Rb4OBr2 (I4/mmm): calculated and measured properties

Lattice constant a
- calculated, HSE06: 5.481 Å
- measured: 5.444 Å (diffraction)

Volume
- calculated, PBEsol: 35.59 Å³/atom
- calculated, r²SCAN: 36.63 Å³/atom
- calculated, SevenNet-0 (machine-learned potential): 38.09 Å³/atom
- calculated, optPBE-vdW: 37.22 Å³/atom
- calculated, HSE06: 37.3 Å³/atom
- calculated, LDA: 33.19 Å³/atom
- calculated, PBE: 38.26 Å³/atom
- calculated, PET-MAD-S 1.6 (machine-learned potential): 36.72 Å³/atom
- calculated, MACE-MPA-0 (machine-learned potential): 37.71 Å³/atom
- calculated, r2SCAN+rVV10: 35.35 Å³/atom
- measured: 36.52 Å³/atom (diffraction)

Lattice constant c
- calculated, HSE06: 17.38 Å
- measured: 17.25 Å (diffraction)